r²SCAN+rVV10 gives CuMgGaTe3 in Cm, #8 a BTE-calculated LTC along the a axis at 300 K using r2SCAN of 6.87 W/mK, a r2SCAN lattice thermal conductivity κ_L in the b direction at 300 K from the phonon Boltzmann equation of 8.81 W/mK, a κ_L,c(300 K) from DFT (r2SCAN) + phonon BTE of 6.85 W/mK, a phonon mean free path at 50% cumulative lattice thermal conductivity at 300 K (BTE, r2SCAN) of 105.5 nm, an average lattice thermal conductivity κ_L at 300 K without isotope scattering (Boltzmann transport equation, r2SCAN) of 7.73 W/mK and a four-phonon scattering rate of heat-carrying phonons normalized to their total rate at 300 K (Boltzmann equation, r2SCAN functional) of 16.5 %.
DFT (r2SCAN) gives SbO(PO4) in C2/c, #15 a BTE-calculated LTC along the a axis at 300 K using r2SCAN of 5.82 W/mK, a r2SCAN lattice thermal conductivity κ_L in the b direction at 300 K from the phonon Boltzmann equation of 4.77 W/mK, a κ_L,c(300 K) from DFT (r2SCAN) + phonon BTE of 8.41 W/mK, a phonon mean free path at 50% cumulative lattice thermal conductivity at 300 K (BTE, r2SCAN) of 28.7 nm, an average lattice thermal conductivity κ_L at 300 K without isotope scattering (Boltzmann transport equation, r2SCAN) of 6.54 W/mK and a four-phonon scattering rate of heat-carrying phonons normalized to their total rate at 300 K (Boltzmann equation, r2SCAN functional) of 27.4 %.
DFT (r2SCAN) predicts that CaAu2O4 in I41/a, #88 has a BTE-calculated LTC along the a axis at 300 K using r2SCAN of 10.98 W/mK, a r2SCAN lattice thermal conductivity κ_L in the b direction at 300 K from the phonon Boltzmann equation of 10.98 W/mK, a κ_L,c(300 K) from DFT (r2SCAN) + phonon BTE of 11.99 W/mK, a phonon mean free path at 50% cumulative lattice thermal conductivity at 300 K (BTE, r2SCAN) of 70.4 nm, an average lattice thermal conductivity κ_L at 300 K without isotope scattering (Boltzmann transport equation, r2SCAN) of 11.35 W/mK and a four-phonon scattering rate of heat-carrying phonons normalized to their total rate at 300 K (Boltzmann equation, r2SCAN functional) of 4.0 %.
DFT (r2SCAN) predicts that Cu2HgSiSeS3 in Cm, #8 has a BTE-calculated LTC along the a axis at 300 K using r2SCAN of 1.57 W/mK, a r2SCAN lattice thermal conductivity κ_L in the b direction at 300 K from the phonon Boltzmann equation of 1.45 W/mK, a κ_L,c(300 K) from DFT (r2SCAN) + phonon BTE of 1.09 W/mK, a phonon mean free path at 50% cumulative lattice thermal conductivity at 300 K (BTE, r2SCAN) of 41.4 nm, an average lattice thermal conductivity κ_L at 300 K without isotope scattering (Boltzmann transport equation, r2SCAN) of 1.30 W/mK and a four-phonon scattering rate of heat-carrying phonons normalized to their total rate at 300 K (Boltzmann equation, r2SCAN functional) of 26.7 %.
DFT (r2SCAN) predicts that Zn2TeSe in R3m, #160 has a BTE-calculated LTC along the a axis at 300 K using r2SCAN of 11.39 W/mK, a r2SCAN lattice thermal conductivity κ_L in the b direction at 300 K from the phonon Boltzmann equation of 11.39 W/mK, a κ_L,c(300 K) from DFT (r2SCAN) + phonon BTE of 10.89 W/mK, a phonon mean free path at 50% cumulative lattice thermal conductivity at 300 K (BTE, r2SCAN) of 98.6 nm, an average lattice thermal conductivity κ_L at 300 K without isotope scattering (Boltzmann transport equation, r2SCAN) of 11.72 W/mK and a four-phonon scattering rate of heat-carrying phonons normalized to their total rate at 300 K (Boltzmann equation, r2SCAN functional) of 16.0 %.
r²SCAN+rVV10 predicts that calcium selenide in F-43m, #216 has a BTE-calculated LTC along the a axis at 300 K using r2SCAN of 6.77 W/mK, a r2SCAN lattice thermal conductivity κ_L in the b direction at 300 K from the phonon Boltzmann equation of 6.77 W/mK, a κ_L,c(300 K) from DFT (r2SCAN) + phonon BTE of 6.77 W/mK, a phonon mean free path at 50% cumulative lattice thermal conductivity at 300 K (BTE, r2SCAN) of 24.3 nm, an average lattice thermal conductivity κ_L at 300 K without isotope scattering (Boltzmann transport equation, r2SCAN) of 6.91 W/mK and a four-phonon scattering rate of heat-carrying phonons normalized to their total rate at 300 K (Boltzmann equation, r2SCAN functional) of 12.9 %.
DFT (r2SCAN) gives Sr2CuCoN2 in Pmmm, #47 (remark: without scattering by electrons or spins) a BTE-calculated LTC along the a axis at 300 K using r2SCAN of 32.66 W/mK, a r2SCAN lattice thermal conductivity κ_L in the b direction at 300 K from the phonon Boltzmann equation of 22.28 W/mK, a κ_L,c(300 K) from DFT (r2SCAN) + phonon BTE of 5.90 W/mK, an average lattice thermal conductivity κ_L at 300 K without isotope scattering (Boltzmann transport equation, r2SCAN) of 20.65 W/mK and a r2SCAN Boltzmann-transport lattice thermal conductivity κ_l along the best-conducting direction at 300 K of 32.66 W/mK.
DFT (r2SCAN) gives Be2Si2AsP3 in C2, #5 a BTE-calculated LTC along the a axis at 300 K using r2SCAN of 83.96 W/mK, a r2SCAN lattice thermal conductivity κ_L in the b direction at 300 K from the phonon Boltzmann equation of 80.41 W/mK, a κ_L,c(300 K) from DFT (r2SCAN) + phonon BTE of 85.08 W/mK, a phonon mean free path at 50% cumulative lattice thermal conductivity at 300 K (BTE, r2SCAN) of 558.2 nm, an average lattice thermal conductivity κ_L at 300 K without isotope scattering (Boltzmann transport equation, r2SCAN) of 83.27 W/mK and a 4-phonon to total scattering rate ratio τ_4ph⁻¹/τ_tot⁻¹ for heat-carrying modes at 300 K (r2SCAN) of 5 %.
r²SCAN+rVV10 gives ilmenite-type zinc metatitanate in R-3, #148 a BTE-calculated LTC along the a axis at 300 K using r2SCAN of 7.18 W/mK, a r2SCAN lattice thermal conductivity κ_L in the b direction at 300 K from the phonon Boltzmann equation of 7.18 W/mK, a κ_L,c(300 K) from DFT (r2SCAN) + phonon BTE of 6.05 W/mK, a phonon mean free path at 50% cumulative lattice thermal conductivity at 300 K (BTE, r2SCAN) of 38.0 nm, an average lattice thermal conductivity κ_L at 300 K without isotope scattering (Boltzmann transport equation, r2SCAN) of 6.87 W/mK and a four-phonon scattering rate of heat-carrying phonons normalized to their total rate at 300 K (Boltzmann equation, r2SCAN functional) of 11.6 %.
r²SCAN+rVV10 predicts that BeCdSn2P4 in I-4 has a BTE-calculated LTC along the a axis at 300 K using r2SCAN of 19.31 W/mK, a r2SCAN lattice thermal conductivity κ_L in the b direction at 300 K from the phonon Boltzmann equation of 19.31 W/mK, a κ_L,c(300 K) from DFT (r2SCAN) + phonon BTE of 17.46 W/mK, a phonon mean free path at 50% cumulative lattice thermal conductivity at 300 K (BTE, r2SCAN) of 421.0 nm, an average lattice thermal conductivity κ_L at 300 K without isotope scattering (Boltzmann transport equation, r2SCAN) of 20.01 W/mK and a four-phonon scattering rate of heat-carrying phonons normalized to their total rate at 300 K (Boltzmann equation, r2SCAN functional) of 8.2 %.
DFT (r2SCAN) gives Sc4Te5Se in C2/m, #12 (remark: without scattering by electrons) a BTE-calculated LTC along the a axis at 300 K using r2SCAN of 2.01 W/mK, a r2SCAN lattice thermal conductivity κ_L in the b direction at 300 K from the phonon Boltzmann equation of 3.40 W/mK, a κ_L,c(300 K) from DFT (r2SCAN) + phonon BTE of 1.42 W/mK, an average lattice thermal conductivity κ_L at 300 K without isotope scattering (Boltzmann transport equation, r2SCAN) of 2.30 W/mK and a r2SCAN Boltzmann-transport lattice thermal conductivity κ_l along the best-conducting direction at 300 K of 3.40 W/mK.
r²SCAN+rVV10 predicts that pyrite-type MgSe2 in Pa-3 has a BTE-calculated LTC along the a axis at 300 K using r2SCAN of 7.39 W/mK, a r2SCAN lattice thermal conductivity κ_L in the b direction at 300 K from the phonon Boltzmann equation of 7.39 W/mK, a κ_L,c(300 K) from DFT (r2SCAN) + phonon BTE of 7.39 W/mK, a phonon mean free path at 50% cumulative lattice thermal conductivity at 300 K (BTE, r2SCAN) of 42.0 nm, an average lattice thermal conductivity κ_L at 300 K without isotope scattering (Boltzmann transport equation, r2SCAN) of 7.99 W/mK and a four-phonon scattering rate of heat-carrying phonons normalized to their total rate at 300 K (Boltzmann equation, r2SCAN functional) of 10.0 %.
DFT (r2SCAN) gives TlAgCdTe3 in Cm, #8 (remark: without scattering by electrons) a BTE-calculated LTC along the a axis at 300 K using r2SCAN of 1.78 W/mK, a r2SCAN lattice thermal conductivity κ_L in the b direction at 300 K from the phonon Boltzmann equation of 1.89 W/mK, a κ_L,c(300 K) from DFT (r2SCAN) + phonon BTE of 1.64 W/mK, an average lattice thermal conductivity κ_L at 300 K without isotope scattering (Boltzmann transport equation, r2SCAN) of 1.78 W/mK and a r2SCAN Boltzmann-transport lattice thermal conductivity κ_l along the best-conducting direction at 300 K of 1.89 W/mK.
r²SCAN+rVV10 gives CuCd2GaSe2S2 in Cm, #8 (remark: without scattering by electrons) a BTE-calculated LTC along the a axis at 300 K using r2SCAN of 1.25 W/mK, a r2SCAN lattice thermal conductivity κ_L in the b direction at 300 K from the phonon Boltzmann equation of 1.64 W/mK, a κ_L,c(300 K) from DFT (r2SCAN) + phonon BTE of 1.08 W/mK, an average lattice thermal conductivity κ_L at 300 K without isotope scattering (Boltzmann transport equation, r2SCAN) of 1.35 W/mK and a r2SCAN Boltzmann-transport lattice thermal conductivity κ_l along the best-conducting direction at 300 K of 1.64 W/mK.
DFT (r2SCAN) gives 2H-zinc selenide a BTE-calculated LTC along the a axis at 300 K using r2SCAN of 16.62 W/mK, a r2SCAN lattice thermal conductivity κ_L in the b direction at 300 K from the phonon Boltzmann equation of 16.62 W/mK, a κ_L,c(300 K) from DFT (r2SCAN) + phonon BTE of 17.57 W/mK, a phonon mean free path at 50% cumulative lattice thermal conductivity at 300 K (BTE, r2SCAN) of 104.9 nm, an average lattice thermal conductivity κ_L at 300 K without isotope scattering (Boltzmann transport equation, r2SCAN) of 17.93 W/mK and a four-phonon scattering rate of heat-carrying phonons normalized to their total rate at 300 K (Boltzmann equation, r2SCAN functional) of 16.5 %. When ZnSe (cubic, F-43m) is measured, the thermal conductivity is 18 W/(m K) (single crystal).
DFT (r2SCAN) gives Ca4PdO6 in R-3c, #167 a BTE-calculated LTC along the a axis at 300 K using r2SCAN of 3.45 W/mK, a r2SCAN lattice thermal conductivity κ_L in the b direction at 300 K from the phonon Boltzmann equation of 3.45 W/mK, a κ_L,c(300 K) from DFT (r2SCAN) + phonon BTE of 5.44 W/mK, a phonon mean free path at 50% cumulative lattice thermal conductivity at 300 K (BTE, r2SCAN) of 14.3 nm, an average lattice thermal conductivity κ_L at 300 K without isotope scattering (Boltzmann transport equation, r2SCAN) of 4.13 W/mK and a four-phonon scattering rate of heat-carrying phonons normalized to their total rate at 300 K (Boltzmann equation, r2SCAN functional) of 9.5 %.
r²SCAN+rVV10 gives germanium(IV) sulfate in C2/c, #15 a BTE-calculated LTC along the a axis at 300 K using r2SCAN of 2.86 W/mK, a r2SCAN lattice thermal conductivity κ_L in the b direction at 300 K from the phonon Boltzmann equation of 1.05 W/mK, a κ_L,c(300 K) from DFT (r2SCAN) + phonon BTE of 6.69 W/mK, a phonon mean free path at 50% cumulative lattice thermal conductivity at 300 K (BTE, r2SCAN) of 11.9 nm, an average lattice thermal conductivity κ_L at 300 K without isotope scattering (Boltzmann transport equation, r2SCAN) of 2.84 W/mK and a four-phonon scattering rate of heat-carrying phonons normalized to their total rate at 300 K (Boltzmann equation, r2SCAN functional) of 21.5 %.
DFT (r2SCAN) gives Zr3RhO in Cmcm, #63 (remark: without scattering by electrons; metallic, and in good metals electrons carry most of the heat; the lattice part leaves out scattering by electrons, so may be too high) a BTE-calculated LTC along the a axis at 300 K using r2SCAN of 4.97 W/mK, a r2SCAN lattice thermal conductivity κ_L in the b direction at 300 K from the phonon Boltzmann equation of 3.36 W/mK, a κ_L,c(300 K) from DFT (r2SCAN) + phonon BTE of 4.57 W/mK, an average lattice thermal conductivity κ_L at 300 K without isotope scattering (Boltzmann transport equation, r2SCAN) of 4.37 W/mK and a r2SCAN Boltzmann-transport lattice thermal conductivity κ_l along the best-conducting direction at 300 K of 4.97 W/mK.
r²SCAN+rVV10 predicts that La3CuSnSe7 in P63, #173 has a BTE-calculated LTC along the a axis at 300 K using r2SCAN of 1.18 W/mK, a r2SCAN lattice thermal conductivity κ_L in the b direction at 300 K from the phonon Boltzmann equation of 1.18 W/mK, a κ_L,c(300 K) from DFT (r2SCAN) + phonon BTE of 1.34 W/mK, a phonon mean free path at 50% cumulative lattice thermal conductivity at 300 K (BTE, r2SCAN) of 43.2 nm, an average lattice thermal conductivity κ_L at 300 K without isotope scattering (Boltzmann transport equation, r2SCAN) of 1.25 W/mK and a four-phonon scattering rate of heat-carrying phonons normalized to their total rate at 300 K (Boltzmann equation, r2SCAN functional) of 5.5 %.
DFT (r2SCAN) predicts that YScSe3 in Cmcm, #63 has a BTE-calculated LTC along the a axis at 300 K using r2SCAN of 3.00 W/mK, a r2SCAN lattice thermal conductivity κ_L in the b direction at 300 K from the phonon Boltzmann equation of 1.62 W/mK, a κ_L,c(300 K) from DFT (r2SCAN) + phonon BTE of 1.59 W/mK, a phonon mean free path at 50% cumulative lattice thermal conductivity at 300 K (BTE, r2SCAN) of 5.3 nm, an average lattice thermal conductivity κ_L at 300 K without isotope scattering (Boltzmann transport equation, r2SCAN) of 2.10 W/mK and a 4-phonon to total scattering rate ratio τ_4ph⁻¹/τ_tot⁻¹ for heat-carrying modes at 300 K (r2SCAN) of 13.97 %.
DFT (r2SCAN) predicts that Lu2MoO6 in C2/c, #15 has a BTE-calculated LTC along the a axis at 300 K using r2SCAN of 2.42 W/mK, a r2SCAN lattice thermal conductivity κ_L in the b direction at 300 K from the phonon Boltzmann equation of 2.21 W/mK, a κ_L,c(300 K) from DFT (r2SCAN) + phonon BTE of 3.03 W/mK, a phonon mean free path at 50% cumulative lattice thermal conductivity at 300 K (BTE, r2SCAN) of 18.5 nm, an average lattice thermal conductivity κ_L at 300 K without isotope scattering (Boltzmann transport equation, r2SCAN) of 2.60 W/mK and a four-phonon scattering rate of heat-carrying phonons normalized to their total rate at 300 K (Boltzmann equation, r2SCAN functional) of 6.0 %.
DFT (r2SCAN) gives ZnWO4 in P2/c a BTE-calculated LTC along the a axis at 300 K using r2SCAN of 4.18 W/mK, a r2SCAN lattice thermal conductivity κ_L in the b direction at 300 K from the phonon Boltzmann equation of 2.59 W/mK, a κ_L,c(300 K) from DFT (r2SCAN) + phonon BTE of 6.39 W/mK, a phonon mean free path at 50% cumulative lattice thermal conductivity at 300 K (BTE, r2SCAN) of 12.2 nm, an average lattice thermal conductivity κ_L at 300 K without isotope scattering (Boltzmann transport equation, r2SCAN) of 4.41 W/mK and a four-phonon scattering rate of heat-carrying phonons normalized to their total rate at 300 K (Boltzmann equation, r2SCAN functional) of 8.0 %. When it is measured, the thermal conductivity is 3.17 W/(m K) (along b, 300 K, steady-state longitudinal heat flow) and the thermal conductivity is 4.54 W/(m K) (along c, 300 K, steady-state longitudinal heat flow).
r²SCAN+rVV10 gives MgCdZn2Se4 in I-42m, #121 a BTE-calculated LTC along the a axis at 300 K using r2SCAN of 7.31 W/mK, a r2SCAN lattice thermal conductivity κ_L in the b direction at 300 K from the phonon Boltzmann equation of 7.31 W/mK, a κ_L,c(300 K) from DFT (r2SCAN) + phonon BTE of 6.58 W/mK, a phonon mean free path at 50% cumulative lattice thermal conductivity at 300 K (BTE, r2SCAN) of 120.5 nm, an average lattice thermal conductivity κ_L at 300 K without isotope scattering (Boltzmann transport equation, r2SCAN) of 7.30 W/mK and a four-phonon scattering rate of heat-carrying phonons normalized to their total rate at 300 K (Boltzmann equation, r2SCAN functional) of 16.4 %.
r²SCAN+rVV10 gives Mg2CdZn2Te5 in I-4m2 a BTE-calculated LTC along the a axis at 300 K using r2SCAN of 6.46 W/mK, a r2SCAN lattice thermal conductivity κ_L in the b direction at 300 K from the phonon Boltzmann equation of 6.46 W/mK, a κ_L,c(300 K) from DFT (r2SCAN) + phonon BTE of 3.79 W/mK, a phonon mean free path at 50% cumulative lattice thermal conductivity at 300 K (BTE, r2SCAN) of 84.8 nm, an average lattice thermal conductivity κ_L at 300 K without isotope scattering (Boltzmann transport equation, r2SCAN) of 5.71 W/mK and a four-phonon scattering rate of heat-carrying phonons normalized to their total rate at 300 K (Boltzmann equation, r2SCAN functional) of 23.1 %.